crystal, space group, case, experimental value, theory, remark, theoretical band gap [eV]
orthorhombic KSnH, "Ama2, orthorhombic", -, -, r2SCAN0, -, 1.67
monoclinic ordered In₀.₅Al₀.₂₅Ga₀.₂₅S, "Cm, monoclinic", +0.5% biaxial strain in the (010) plane, -, HSE06 hybrid DFT, -, 1.62
monoclinic CaCdAl₈O₁₄, "C2, monoclinic", -, -, PBE0, -, 5.91
monoclinic ordered In₀.₂₅Al₀.₇₅P₀.₅Sb₀.₅, "Cm, monoclinic", "+2% biaxial strain in the (001) plane, other dimensions held", -, DFT (PBEsol), -, 0.87
tetragonal TaVIr₂, "I-4m2, tetragonal", on the lattice of TaCoIr2, -, PBEsol+SOC, -, 0.00
ScInN2, R3m, +1.5% uniaxial strain along [0001], -, vdW-DF-cx, -, 1.28
monoclinic NaInSe₂, "C2, monoclinic", on the lattice of NaInS2, -, TASK, -, 2.79
trigonal InGa₅P₅Sb, "P3m1, trigonal", +1.2% biaxial strain in the (0001) plane, -, HSE06 hybrid DFT, -, 0.42
cubic IrPd₇, "Fm-3m, cubic", -, -, r2SCAN+SOC, -, 0.00
hexagonal RbCdP, "P6₃/mmc, hexagonal", on the lattice of KCdP, -, r2SCAN50, -, 3.46
trigonal Zn₆S₃SeTe₂, "P3m1, trigonal", -, -, HSE06 hybrid DFT, -, 1.19
hexagonal Lu, "P6₃/mmc, hexagonal", -, "band gap 0 eV (a metal, no gap)", HSE12, -, 0.00
Cu2ZnHfS4, I-42m, -, -, r2SCAN50, -, 5.23
orthorhombic SrScCuTe₃, "Cmcm, orthorhombic", -, -, DFT (PBEsol), doubtful: the gap is so narrow that the bands may be crossed or inverted, 0.11
orthorhombic K₂PtSe₂, "Immm, orthorhombic", +1.5% shear strain between [100] and [010], -, r2SCAN meta-GGA, -, 1.20
PoAl2S4, I4/m, -, -, HSE06 hybrid DFT, -, 2.55
tetragonal GeS₂, "P4₂/nmc, tetragonal", +1.2% shear strain between [100] and [001], "unstrained GeS2 (amorphous): optical gap 3.2 eV (298 K, approximate)", HSE06+D3(BJ), -, 2.37
monoclinic Ir₂Cu₂Pt, "C2/m, monoclinic", -, -, HSE06 hybrid DFT, -, 0.00
Sr3Y4O9, R3, -, -, GW (G₀W₀@r2SCAN), -, 5.20
orthorhombic Sr₂GeO₄, "Ama2, orthorhombic", -, -, PBE0, -, 5.69
trigonal Hf₂Ti₃MoN₆, "P-3m1, trigonal", -, -, HSE06 hybrid DFT, -, 0.00
orthorhombic BaSrZnAs₂, "Cmc2₁, orthorhombic", on the lattice of BaSrZnP2, -, TASK, -, 1.39
orthorhombic Ba₄BiAsO₈, "Cmmm, orthorhombic", on the lattice of Ba4BiSbO8, -, DFT (PBEsol), -, 1.36
rhombohedral VTaC₂, "R-3m, rhombohedral", on the lattice of HfTaC2, -, DFT-LDA, -, 0.00
Cs3RbPd2Te4, C2, at 4 GPa, -, revPBE0, -, 1.84
monoclinic K₂Na₂SiO₄, "C2/m, monoclinic", -, -, r2SCAN+D3(BJ), -, 1.02
cubic PbSe₂, "Pa-3, cubic", on the lattice of PbS2, -, rev-vdW-DF2, -, 0.00
orthorhombic Co₄HfNbSi₄, "Cmmm, orthorhombic", +1.6% uniaxial strain along [100], -, v2-sregTM, -, 0.00
A15 Ti₃Pt, -, +1.5% shear strain between [001] and [110], "unstrained Ti3Pt (A15, Pm-3n): band gap 0 eV (a metal, no gap)", revTPSS, -, 0.00
tetragonal CdP₂, -, -, "band gap 2.02 eV (single crystal, 293 K)", r2SCAN+D3(BJ), -, 1.65
BaLaAg2Sn2, P-3m1, -, -, PBEsol+SOC, -, 0.00
tetragonal EuLiSF, "P4/nmm, tetragonal", -, -, HSE06 hybrid DFT, -, 2.55